DFT results

Calculations on K₃RbSeTe₄ (No. 44) (-1.5% (001) biaxial strain) with GGA-PBE yield a strain normal to the (001) plane of 0.798 %.
Calculations on ordered Sn₀.₅Ge₀.₅Te (No. 166) (+2.4% (0001) biaxial strain) with GGA-PBEsol yield a volume of 29 Å³ per atom.
Calculations on VSnO₄ (No. 65) (pressure: 3 GPa) with r2SCAN+rVV10 yield a net moment of 0.2 μB per atom.
With PET-OMat-S (machine-learned potential), we obtain for chalcopyrite zinc tin arsenide (No. 122) a volume of 26 Å³ per atom. In the lab, it shows a volume of 25.04 Å³/atom (diffraction).
With GGA-PBEsol, we obtain for KS₃I (No. 160) a lattice constant a of 6.964 Å, a lattice constant c of 10.34 Å, a density of 3.009 g/cm³ and a mean distance to the nearest neighbour of 2.553 Å.
With HSE06@PBE, we obtain for α-quartz silica (No. 152) (-2.4% (0001) biaxial strain) a theoretical band gap of 7.8 eV. As measured, unstrained SiO2 (hexagonal, P3121) has a band gap of 8.9 eV (direct).
With PET-OMat-S (machine-learned potential), we obtain for Cs2MnFeS4 (Imm2) (-3% biaxial strain in the (001) plane, other dimensions held) (remark: not the ground state) an energy relative to the unstrained cell of 5.643 meV/atom and a mean in-plane stress, positive in tension of -1.144 GPa.
Calculations on Ge3N4 (P31c) with MACE-MPA-0 (machine-learned potential) yield a volume of 13 Å³ per atom.
With PET-OMat-S (machine-learned potential), we obtain for GeBiSbTe₄ (No. 12) (remark: without LO-TO splitting) a top optical phonon of 168 cm⁻¹.
With PBEsol+U, we obtain for B2 CdAg a density of states within about 0.2 eV of the Fermi level of 0.246 states/eV per atom and a mean Fermi velocity of 15.63 10⁵ m/s.
Calculations on TaP (tantalum phosphide) (No. 109) with WC yield an energy relative to the WC type structure of -3.80 meV/atom.
Calculations on TiSiC2 (Ima2) with GGA-PBE yield a hole mass (harmonic mean over directions) of 1.636 m_e.
Calculations on L12 Pt3Zn (Pm-3m) with RPBE (remark: doubtful) yield a mean Fermi velocity of 4.051 10⁵ m/s.
Calculations on BaCaTiSnO6 (I-4) with rigid-ion Morse (force field) yield a volume of 13 Å³ per atom.
With optB86b-vdW, we obtain for Cd₂OS (No. 156) a theoretical band gap of 0.0 eV.
With PET-OMat-S (machine-learned potential), we obtain for VCuO₄ (No. 74) (+1% [001] uniaxial strain) an energy relative to the unstrained cell of 0.132 meV/atom and a uniaxial stress, positive in tension of 0.362 GPa.
Calculations on Co₂NiSi₆ (No. 164) (-0.5% (0001) biaxial strain) with GGA-PBEsol yield a lattice constant a of 3.755 Å, a lattice constant c of 9.223 Å, a density of 5.088 g/cm³, a mean distance to the nearest neighbour of 2.282 Å, a shortest distance from Si to its first shell of neighbours of 2.265 Å and a longest distance from Si to its first shell of neighbours of 2.671 Å.
Calculations on HfGe₃O₈ (No. 65) with GGA-PBEsol yield a theoretical band gap of 1.9 eV.
Calculations on SnSSe (Cm) with PBE+D3(BJ) yield a lattice constant a of 24.54 Å, a lattice constant b of 3.756 Å, a lattice constant c of 6.496 Å, a density of 5.285 g/cm³, a mean distance to the nearest neighbour of 2.636 Å and a β of the conventional cell of 105.3 °.
Calculations on CoNbSe₄ (No. 187) with r2SCAN+rVV10 yield a density of states within about 0.2 eV of the Fermi level of 0.738 states/eV per atom.
With PBEsol+D3(BJ), we obtain for 2H-lead iodide (-2.4% (0001) biaxial strain) a theoretical smallest direct gap of 1.932 eV. As measured, unstrained PbI2 (hexagonal, P-3m1) has a band gap of 2.32 eV (298 K).
With rev-vdW-DF2, we obtain for ordered W₀.₂₅Mo₀.₇₅S₂ (No. 25) an energy of formation of -1.0 eV per atom.
With PET-MAD-S 1.6 (machine-learned potential), we obtain for wurtzite cadmium sulfide (pressure: 2 GPa) a volume of 25 Å³ per atom. Experimentally, CdS (P63mc) at ambient pressure has a volume of 25.12 Å³/atom (diffraction).
With GGA-PBEsol, we obtain for ordered Hf₀.₇₅Zr₀.₂₅N (No. 65) an elastic Debye temperature of 533.1 K.